SnPdNiAu (space group P3m1, #156), -1.2% isotropic strain within the (11-20) plane; PET-MAD-S 1.6 (machine-learned potential); atomic volume: 18 Å^3/atom
4H-Si (space group P63/mmc); PET-OMat-S (machine-learned potential); atomic volume: 20 Å^3/atom [experiment: Si (Fd-3m): volume 20.02 Å³/atom (298 K, diffraction)]
Pt2LaZn (space group P4/mmm); PBEsol; atomic volume: 19 Å^3/atom
Cd$_{3}$Na$_{2}$Te$_{4}$ (space group P-43m, #215); LDA (remark: doubtful); atomic volume: 32 Å^3/atom
PbSnSSe (space group Pmm2); PET-OMat-S (machine-learned potential); atomic volume: 28 Å^3/atom
CrH2 (space group Fm-3m); PBE (remark: not the ground state); atomic volume: 6 Å^3/atom
Ga2AlP3 (space group I-4m2), -1.5% biaxial strain in the (001) plane; GFN1-xTB (tight binding); atomic volume: 22 Å^3/atom
B1 vanadium carbide, under 12 GPa; PBEsol; atomic volume: 9 Å^3/atom [experiment: VC (Fm-3m) at ambient pressure: volume 9.14 Å³/atom (diffraction)]
Ga$_{6}$PN$_{5}$ (space group P31m, #157), +0.5% isotropic strain within the (0001) plane; GFN1-xTB (tight binding); atomic volume: 15 Å^3/atom
SnAl (space group P-6m2, #187), uniaxial strain ε = -4.5% along [0001]; r2SCAN; atomic volume: 24 Å^3/atom
beta-molybdenum disilicide, +3.6% isotropic strain within the (0001) plane; PW91; atomic volume: 14 Å^3/atom [experiment: unstrained MoSi2 (I4/mmm): volume 13.42 Å³/atom (diffraction)]
ordered Sn$_{0.5}$Si$_{0.5}$O$_{2}$ (space group Cmmm, #65), uniaxial strain ε = -1% along [100]; MACE-MPA-0 (machine-learned potential); atomic volume: 10 Å^3/atom
PbGeC$_{2}$ (space group P-4m2, #115), uniaxial strain ε = +2% along [110]; PBEsol; atomic volume: 15 Å^3/atom
InCa (space group Pm-3m, #221); LDA; atomic volume: 26 Å^3/atom
InSbSe$_{3}$ (space group R3m, #160), -1.5% isotropic strain within the (0001) plane; r2SCAN+D3(BJ); atomic volume: 26 Å^3/atom
Cd$_{6}$TeS$_{2}$Se$_{3}$ (space group C2, #5); PET-OMAD-S (machine-learned potential); atomic volume: 28 Å^3/atom
Bi$_{2}$NbO$_{6}$ (space group Pbca, #61); PBEsol; atomic volume: 13 Å^3/atom [experiment: volume 13.63 Å³/atom (295 K, diffraction)]
MnP-type chromium phosphide (space group Pnma, #62), -3% isotropic strain within the (100) plane; RPBE; atomic volume: 12 Å^3/atom [experiment: unstrained CrP (Pnma): volume 12.47 Å³/atom (diffraction)]
ThCo2Ge2 (space group P4/nmm), spins ferromagnetic; LDA; atomic volume: 16 Å^3/atom
GaIn$_{2}$NAs$_{2}$ (space group P3m1, #156); MACE-MPA-0 (machine-learned potential); atomic volume: 23 Å^3/atom
WTa (space group R-3m, #166); PBE; atomic volume: 17 Å^3/atom
TaSiC2 (space group R3m), -0.8% uniaxial strain along [1-100]; PBE; atomic volume: 12 Å^3/atom
PbZnMg$_{10}$ (space group P-62m, #189), +1.5% isotropic strain within the (0001) plane; SevenNet-0 (machine-learned potential); atomic volume: 23 Å^3/atom
ZnSnN$_{2}$ (zinc tin nitride) (space group P3m1, #156); PBEsol; atomic volume: 13 Å^3/atom